Simulation summary

formula  symmetry  case  functional  bulk elastic modulus [GPa]  observed
YIn₄N₅  I4/m, no. 87  -  PET-OMAD-S (machine-learned potential)  159  -
GaAl₂SbAs₂  I-4m2, no. 119  -  GGA-PBE  58  -
zinc-blende SiGe  F-43m  -  rSCAN  85  -
dicobalt phosphide  Fm-3m, no. 225  at the lattice parameters of Ir₂P  PET-OMat-S (machine-learned potential)  54  -
yttrium hexaboride  Pm-3m, no. 221  -  GGA-PBEsol  178  bulk modulus 165.9 GPa (cubic CaB6-type, 300 K, synchrotron X-ray diffraction in diamond anvil cell)
In2GaAlSe6  P-6m2  -  GGA-PBEsol  65  -
CoCuSnBi  P3m1, no. 156  -  PET-OMat-S (machine-learned potential)  81  -
SrCuGaP₂  I-4m2, no. 119  -  PET-OMat-S (machine-learned potential)  61  -
TiNbNi₂Si₄  P2/m, no. 10  -  MACE-MPA-0 (machine-learned potential)  167  -
B1 magnesium sulfide  -  -  MACE-MPA-0 (machine-learned potential)  75  bulk modulus 78.9 GPa
Na₄Cr₄PAs₃  Pmm2, no. 25  -  PET-OMat-S (machine-learned potential)  42  -
Mg14InSb  P-6m2  -  MACE-MPA-0 (machine-learned potential)  39  -
wurtzite ZnS  P63mc  -  AM05  75  bulk modulus 80 GPa (energy-dispersive x-ray diffraction in a diamond anvil cell)
Au₃Mg  Pm-3m, no. 221  -  PET-OMAD-S (machine-learned potential)  129  -
Rb₂IBr  P4/mmm, no. 123  -  GGA-PBE  12  -
rock salt zirconium nitride  Fm-3m, no. 225  -  GGA-PBE  250  bulk modulus 248 GPa
rhombohedral potassium niobate  R3m, no. 160  -  r2SCAN meta-GGA  125  KNbO3 (Amm2): bulk modulus 142 GPa (high-pressure X-ray diffraction)
LiCdPtSn  F-43m  -  PET-MAD-S 1.6 (machine-learned potential)  98  -
WCrO₆  P4/nmm, no. 129  -  PET-MAD-S 1.6 (machine-learned potential)  58  -
CaCd₂As₂  P-3m1, no. 164  -  PET-MAD-S 1.6 (machine-learned potential)  52  -
Mg₄Se₃S  Pm-3m, no. 221  -  MACE-MPA-0 (machine-learned potential)  63  -
anti-Ruddlesden–Popper Ca4As2O  I4/mmm  -  GGA-PBEsol  62  -
HgCd₃S₂Se₂  Pmm2, no. 25  -  PET-MAD-S 1.6+D3(BJ) (machine-learned potential)  56  -
Cd₂HgTe₃  I-4m2, no. 119  -  vdW-DF2  31  -
HfSO5  Pnma  -  GGA-PBE  105  -
Hf₄TiN₅  I4/mmm, no. 139  -  PET-MAD-S 1.6 (machine-learned potential)  230  -
D03-ordered triiron aluminide  -  -  GGA-PBE  171  bulk modulus 144 GPa (single crystal, single-crystal elastic constants)
WO3  P4/nmm  -  GGA-PBEsol  187  WO3 (P21/c): bulk modulus 27 GPa
Mg₂HgTe₃  Imm2, no. 44  -  PET-OMat-S (machine-learned potential)  35  -
CsCdAs3O6  R3  -  MACE-MPA-0+D3(BJ) (machine-learned potential)  21  -
SnSi₃  P3m1, no. 156  at the lattice parameters of GeSi₃  DFT-LDA  125  -
cadmoselite (cadmium selenide)  -  -  DFT-LDA  58  bulk modulus 53 GPa